Calculated properties

Within r²SCAN, Hf3TaCN3 (Pmmm) is found to have a volume of 12 Å³/atom.
Ag5Al (P4/mmm) (external pressure of 6 GPa) was studied in PET-MAD-S 1.6 (machine-learned potential), where its volume equals 16 Å³/atom.
Experimentally, TaSi2 (P6422) has a volume of 14.47 Å³/atom (diffraction). Within GGA-PBEsol, TaSi2 (P4/nmm) is found to have a volume of 15 Å³/atom.
Within r2SCAN+rVV10, HfTi5Fe4Ni2 (I4/mmm) is found to have a volume of 13 Å³/atom.
Within MACE-MPA-0 (machine-learned potential), Sr2CdO3 (I4/mmm) (external pressure of 8 GPa) is found to have a volume of 15 Å³/atom.
Within SevenNet-0 (machine-learned potential), CdNbPd2 (P4/mmm) is found to have a volume of 17 Å³/atom.
PbCdBr2I2 (C2/m) was studied in rVV10, where its volume equals 36 Å³/atom.
Zr4BN3 (Pm-3m) was studied in GGA-PBEsol, where its volume equals 12 Å³/atom.
Ga3AlP3Sb (Amm2) was studied in MACE-MPA-0 (machine-learned potential), where its volume equals 23 Å³/atom.
Within BLYP, pyrite-type MgO2 is found to have a volume of 10 Å³/atom.
In3Al2P2Sb3 (R3m) was studied in PET-OMat-S (machine-learned potential), where its volume equals 30 Å³/atom.
Cd2HgS2Te (Imm2) was studied in DFT-LDA, where its volume equals 26 Å³/atom.
ordered Ta0.5Nb0.5W5 (P-1) was studied in r²SCAN, where its volume equals 16 Å³/atom.
Within PET-OMAD-S (machine-learned potential), Zr2RhZn (Fm-3m) is found to have a volume of 18 Å³/atom.
Measurements on unstrained NbC (Fm-3m) find a volume of 11.16 Å³/atom (diffraction). rock-salt NbC (Fm-3m) ((110) biaxial strain, ε = +1%) was studied in DFT-LDA, where its volume equals 11 Å³/atom.
In3GaSe2S2 (R3m) (external pressure of 6 GPa) was studied in r2SCAN+D3(BJ), where its volume equals 23 Å³/atom.
Within GGA-PBEsol, ZrAuIn (F-43m) is found to have a volume of 22 Å³/atom.
CaBeSe2 (I-42d) was studied in DFT-LDA, where its volume equals 20 Å³/atom.
Within DFT-LDA, As2SSe2 (R-3m) ((0001) biaxial strain, ε = -3%) is found to have a volume of 20 Å³/atom.
Within DFT-LDA, Ga3In2Bi5 (I-4m2) (+0.8% biaxial strain in the (100) plane) is found to have a volume of 33 Å³/atom.
Within PET-MAD-S 1.6+D3(BJ) (machine-learned potential), AgInCl4 (I-4) is found to have a volume of 29 Å³/atom.
TiAs (P63/mmc) (external pressure of 2.5 GPa) was studied in PET-MAD-S 1.6 (machine-learned potential), where its volume equals 17 Å³/atom.
Experiment gives AsPO4 (Pnma) a volume of 12.71 Å³/atom (diffraction). AsPO4 (Cmcm) was studied in HSE, where its volume equals 14 Å³/atom.
L12 Ni3Ge (under uniaxial strain of +1.6% in the [111] direction) was studied in r²SCAN, where its volume equals 11 Å³/atom.